| Compound | Space group | System | Method | Remark | Result | lab value |
|---|---|---|---|---|---|---|
| ZrPt4Sn | F-43m | at the lattice parameters of ZrNi4Sn | MACE-MPA-0 (machine-learned potential) | without LO-TO splitting | highest zone-center phonon frequency 422 cm-1 | - |
| PdNiCuAl | I-4m2 | - | PBEsol | - | phonon-limited resistivity at 300 K 4.2 μΩ cm | - |
| BaScNi2Si2 | P4mm | - | vdW-DF3-opt2 | - | density of states within about 0.2 eV of the Fermi level 0.783 states/eV per atom | - |
| Ga4SeS3Te2 | Cm | - | r2SCAN | - | mean distance from Se to its 3 nearest neighbours 2.450 Å; mean distance from S to its 3 nearest neighbours 2.333 Å | - |
| VTaCSe2 | P3m1 | -0.75% biaxial strain in the (11-20) plane | r2SCAN+D3(BJ) | without LO-TO splitting | highest zone-center phonon frequency 600 cm-1 | - |
| Hf2Ge | I4/mcm | -3% biaxial strain parallel to (001) | PET-OMat-S (machine-learned potential) | - | energy relative to the unstrained cell 29.42 meV/atom; mean in-plane stress, positive in tension -7.881 GPa | - |
| HgCrF6 | R-3 | - | r2SCAN | - | lowest optical phonon at the zone centre (negative if imaginary) 97.63 cm⁻¹ | - |
| MoAs2 | C2/m | - | LDA (VWN) | - | density of states within about 0.2 eV of the Fermi level 0.373 states/eV per atom | - |
| BaZnSi | P-6m2 | - | HSE12 | - | shear modulus (Hill average) 35.32 GPa; Young's modulus (Hill average) 84.72 GPa; elastic constant C11 108.7 GPa; elastic constant C12 25.83 GPa; elastic constant C13 17.68 GPa; elastic constant C33 86.59 GPa | - |
| Hf3C2P | P-3m1 | - | HSE06 | - | volume 14.2 Å³/atom | - |
| Rb2AcLaSe4 | P2/m | - | r2SCAN | - | mean distance from the Rb site to its 6 nearest neighbours 3.514 Å | - |
| NbS2F2 | P-1 | - | rVV10 | without LO-TO splitting | highest zone-center phonon frequency 556 cm-1 | - |
| Ca2CdTeO6 | Fm-3m | - | mBEEF | - | hole mass (harmonic mean over directions) 1.363 m_e | - |
| La3Y3Zn3AlIn2 | Imm2 | - | MACE-MPA-0 (machine-learned potential) | without LO-TO splitting | highest zone-center phonon frequency 204 cm-1 | - |
| Ge4SnC3 | P3m1 | - | MACE-MPA-0 (machine-learned potential) | - | bulk modulus 74 GPa | - |
| Al2C3N6 | R-3c | - | PBEsol | - | elastic Debye temperature 710.8 K | - |
| Cs3Li2Cl5 | Imm2 | - | PBEsol | - | lowest optical phonon at the zone centre (negative if imaginary) 33.50 cm⁻¹; mean electronic relative permittivity 2.845; long-wavelength refractive index (mean over directions) 1.687 | - |
| Eu10MgCd | I4/mmm | - | r2SCAN | - | net magnetic moment 6.49 μB/atom | - |
| Cs2CaCdBi2 | P-4m2 | - | HSE06 | - | calculated band gap 0.71 eV | - |
| L12 Fe3Pt | Pm-3m | +3% biaxial strain in the (111) plane | MACE-MPA-0 (machine-learned potential) | without LO-TO splitting | highest zone-center phonon frequency 217 cm-1 | - |
| Zr2S3Te | P3m1 | +1% biaxial strain in the (0001) plane, other dimensions held | r2SCAN+rVV10 | - | density of states within about 0.2 eV of the Fermi level 0.199 states/eV per atom; energy relative to the unstrained cell 2.065 meV/atom; mean in-plane stress, positive in tension 1.386 GPa | - |
| Mo | Cccm | - | r2SCAN | - | calculated band gap 0.00 eV | Mo (Im-3m): band gap = 0 eV (a metal, no gap) |
| Cu2InGaSe2Te2 | C2 | -1.5% biaxial strain parallel to (001) | HSE06 | - | calculated smallest direct gap 0.991 eV; energy relative to the unstrained cell 3.831 meV/atom; mean in-plane stress, positive in tension -1.575 GPa | - |
| Pt3In4 | Cmmm | - | r2SCAN | - | density 12.75 g/cm³; mean distance to the nearest neighbour 2.785 Å; lattice constant a 6.784 Å; lattice constant b 8.974 Å; lattice constant c 4.469 Å; mean distance from the Pt site to its 12 nearest neighbours 2.957 Å | - |
| InAu2Sb | R-3m | - | r2SCAN+rVV10 | - | density of states within about 0.2 eV of the Fermi level 0.424 states/eV per atom; mean Fermi velocity 11.34 10⁵ m/s | - |
| Cu2CdSiS2Te2 | C2 | - | HSE06 | - | calculated smallest direct gap 1.663 eV | - |
| stannite Cu2ZnSiTe4 | I-42m | at 1.5 GPa | PET-OMat-S (machine-learned potential) | without LO-TO splitting | highest zone-center phonon frequency 352 cm-1 | - |
| Nb3WCN2 | Imm2 | - | PBEsol | - | density of states within about 0.2 eV of the Fermi level 0.365 states/eV per atom; shear modulus (Hill average) 176.7 GPa; Young's modulus (Hill average) 446.8 GPa; Poisson's ratio (Hill average) 0.264; longitudinal speed of sound in a polycrystal 7.321 km/s; transverse speed of sound in a polycrystal 4.144 km/s | - |
| SrCaHf3O8 | Cm | - | r2SCAN+D3(BJ)-ATM | doubtful: it includes the strain energy of another functional's geometry | energy of mixing from Ca2Hf3O8 and Sr2Hf3O8 in the C2/m structure 4.559 meV/atom | - |
| CdPd5As | P4/mmm | - | LDA | - | density of states within about 0.2 eV of the Fermi level 0.380 states/eV per atom | - |
| CuAlS2 | P6_3/mmc | uniaxial [11-20] strain of +1.2% | GAM | - | volume 19.2 Å³/atom | unstrained CuAlS2 (I-42d): volume = 18.38 Å³/atom (diffraction) |
| WMo2Cr | F-43m | -0.75% biaxial strain parallel to (001) | PBEsol | without LO-TO splitting | highest zone-center phonon frequency 266 cm-1 | - |